Calculated properties

LDA (VWN) gives δ-HfN a density of states within about 0.2 eV of the Fermi level of 0.305 states/eV per atom and a mean Fermi velocity of 10.91 10⁵ m/s.
DFT-PBE gives Mo3B2 [P4/mbm] a formation energy of -0.4 eV per atom.
DFT (LDA) predicts that the neutral point defect V_N in hexagonal Ti₂InN [#194] (32 atoms/cell) has a density of states within about 0.4 eV of the Fermi level of 0.598 states/eV per atom.
HSE06+D3(BJ) gives the neutral point defect V_Mg in monoclinic MgZnO₂ [#12] (48 atoms/cell) (remark: doubtful) a net spin moment of the cell of 2 μB.
DFT-PBE predicts that the point defect Ti_Sb in monoclinic TaSbO₅ [#6] (1 of 4 replaced) has a lattice constant a of 3.887 Å, a lattice constant b of 3.869 Å, a lattice constant c of 6.829 Å, a mean distance from the doped site to its 6 nearest neighbours of 2.000 Å and a change in volume per atom of -0.436 %.
PBE0 predicts that C substituting for Sn (site 1 of 4) in SnSi2 [Cm] (12.5% C) has a theoretical widest gap near the Fermi level of 0.595 eV and a theoretical gap between filled and empty levels of 0.595 eV.
DFT-PBEsol predicts that the monoclinic RuRh(001) surface [#12] (film 12.3 angstroms in thickness) has a surface energy of 3.0 J/m².
DFT (LDA) predicts that the rhombohedral CdHgSSe(112̄0) surface [#160] (film 4.2 angstroms in thickness) has an electron affinity of 4.3 eV.
DFT-PBEsol gives orthorhombic YNbB₄ [#47] a density of states within about 0.4 eV of the Fermi level of 0.144 states/eV per atom.
rVV10 predicts that a sheet of Sn2AsPCl2 [Pm] (1 layer) (remark: doubtful) has an ionization energy of 5.8 eV.
HSE06@PBE gives the (110) surface of Na2BrF [P4/mmm] (14.0 Å film) an electron affinity of 1.8 eV.
DFT-PBE gives the (100) surface of GeSiO4 [Cmmm] (15.3 Å film) an ionization energy of 7.9 eV.
DFT-PBE gives the orthorhombic Ga₂AlAsSb₂(100) surface [#44] (film 6.4 angstroms in thickness) a surface energy of 0.5 J/m².
SevenNet-0+D3(BJ) (machine-learned potential) gives wurtzite BP [P63mc] a volume of 11 Å³ per atom. When BP (F-43m) is measured, the volume is 11.77 Å³/atom (diffraction).
DFT (LDA) gives an isolated sheet of monoclinic HfZrSe₂Te₂ [#6] (thickness 1 layer) a theoretical band gap of 0.0 eV.
PET-OMAD-S (machine-learned potential) predicts that α-NbPd₃ has a volume of 15 Å³ per atom. When NbPd3 (I4/mmm) is measured, the volume is 15.01 Å³/atom (diffraction).